Calculated properties

Crystal & Symmetry & System & expt. & Theory & Remark & Result \\
\hline
SrMgAg5 & I-4m2 & - & - & MACE-MPA-0 (machine-learned potential) & - & formation energy -0.24 eV per atom \\
ordered ZnS$_{0.75}$Te$_{0.25}$ & R3m & neutral S vacancy defect (site 1 of 3), 32-site supercell & - & B3LYP & doubtful & calculated widest gap near the Fermi level 0.953 eV \\
La$_{4}$MnOS$_{6}$ & P6$_{3}$mc & - & a = 9.477, c = 6.825 Å (153 K, X-ray diffraction) & DFT (r2SCAN) & not the ground state & lattice constant a 9.516 Å; lattice constant c 6.857 Å \\
AlSb(101) surface & P4$_{2}$/mnm & d$_{slab}$ = 11.3 Å & AlSb (zincblende, F-43m): electron affinity = 3.53 eV (single crystal) & hybrid DFT (HSE06) & - & electron affinity 3.92 eV \\